Simulation summary

According to PBEsol, L12-ordered CuAu3 has a Poisson's ratio (Hill average) of 0.402, a longitudinal speed of sound in a polycrystal of 3.576 km/s, a transverse speed of sound in a polycrystal of 1.448 km/s and an elastic Debye temperature of 195.0 K. When IrSe2 (Pnma) is measured, the volume is 19.35 Å³/atom (diffraction). At the PBE level, IrSe2 (Pa-3) shows a volume of 18.9 Å³/atom. According to MACE-MPA-0 (machine-learned potential), HfNb2VC4 (No. 160) (-0.5% biaxial strain in the (0001) plane) has an energy relative to the unstrained cell of 0.942 meV/atom and a mean in-plane stress, positive in tension of -2.738 GPa. At the PET-OMAD-S (machine-learned potential) level, HfTlAlBi2 (No. 115) shows an elastic constant C11 of 51.68 GPa, an elastic constant C12 of 18.02 GPa, an elastic constant C13 of 26.11 GPa, an elastic constant C33 of 57.75 GPa and an elastic constant C44 of -0.86 GPa. According to PET-MAD-S 1.6 (machine-learned potential), AgCuSn (No. 139) has a volume of 18.4 Å³/atom. According to PBEsol, Sr2PbTiO6 (No. 99) has a calculated smallest direct gap of 1.474 eV. At the optB88-vdW level, ReSSe (P-3m1) shows a density of states within about 0.2 eV of the Fermi level of 0.830 states/eV per atom, a shear modulus (Hill average) of 18.28 GPa, a Young's modulus (Hill average) of 48.14 GPa, an elastic constant C11 of 81.32 GPa, an elastic constant C12 of 33.31 GPa and an elastic constant C13 of 27.38 GPa. At the PBEsol level, MgZnO2 (Cm) shows a shortest distance from O to its first shell of neighbours of 1.960 Å and a longest distance from O to its first shell of neighbours of 1.992 Å. At the PBE level, a 2D sheet of WMoO6 (+1.2% uniaxial strain along a shortest lattice vector) shows a calculated band gap of 1.14 eV. At the SevenNet-0 (machine-learned potential) level, WMo2N3 (No. 12) (-2.4% uniaxial strain along [001]) shows a volume of 10.2 Å³/atom. At the PBE level, Sr3Ni2O5 (No. 71) (-2.4% biaxial strain in the (100) plane) shows a longest distance from Ni to its first shell of neighbours of 1.916 Å and a strain normal to the (100) plane of 1.754 %. At the PET-OMAD-S (machine-learned potential) level, W2MoSi6 (No. 21) (+1.2% biaxial strain in the (100) plane) shows an energy relative to the unstrained cell of 5.573 meV/atom and a mean in-plane stress, positive in tension of 5.330 GPa.